AgBi3S5 (C2/m): calculated and measured properties

Band gap
- calculated, LAK: 0.95 eV
- calculated, r2SCANh: 1.17 eV
- calculated, DFT (PBE): 0.48 eV
- calculated, DFT (PBEsol): 0.35 eV
- calculated, r2SCAN+rVV10: 0.69 eV
- calculated, AM05: 0.49 eV
- calculated, r2SCAN+D4: 0.73 eV
- calculated, HSE06 with spin-orbit coupling: 0.60 eV
- calculated, DFT-LDA: 0.28 eV
- calculated, SCAN+rVV10: 0.61 eV
- calculated, HSE06 hybrid DFT: 1.11 eV
- calculated, r2SCAN meta-GGA: 0.74 eV
- lab: 0.6 eV (polycrystal, 295 K, diffuse reflectance absorption edge)

Formation energy
- calculated, DFT (PBE): -0.32 eV/atom
- calculated, r2SCAN+rVV10: -0.4 eV/atom
- calculated, DFT (PBEsol): -0.342 eV/atom
- calculated, r2SCAN+D4: -0.403 eV/atom
- calculated, r2SCAN meta-GGA: -0.383 eV/atom
- calculated, HSE06 hybrid DFT: -0.326 eV/atom
- calculated, DFT-LDA: -0.347 eV/atom
- lab: -323.4 kJ/mol, or -0.3724 eV/atom (formation enthalpy, 298 K, EMF)

Volume
- calculated, DFT (PBEsol): 23.96 Å³/atom
- calculated, r2SCAN+D4: 24.55 Å³/atom
- calculated, DFT (PBE): 25.66 Å³/atom
- calculated, DFT-LDA: 23.23 Å³/atom
- calculated, r2SCAN meta-GGA: 25.03 Å³/atom
- calculated, r2SCAN+rVV10: 24.43 Å³/atom
- calculated, HSE06 hybrid DFT: 25.16 Å³/atom
- calculated, PET-MAD-S 1.6 (machine-learned potential): 25.18 Å³/atom
- lab: 24.56 Å³/atom (293 K, diffraction)
- lab: 24.46 Å³/atom (diffraction)

Density
- calculated, r2SCAN+D4: 6.73 g/cm³
- calculated, r2SCAN+rVV10: 6.76 g/cm³
- calculated, DFT-LDA: 7.11 g/cm³
- calculated, HSE06 hybrid DFT: 6.57 g/cm³
- calculated, r2SCAN meta-GGA: 6.6 g/cm³
- calculated, DFT (PBE): 6.44 g/cm³
- calculated, DFT (PBEsol): 6.89 g/cm³
- lab: 6.72 g/cm³ (calculated from measured unit cell, X-ray density)
- lab: 6.79 g/cm³ (pavonite, X-ray density from cell)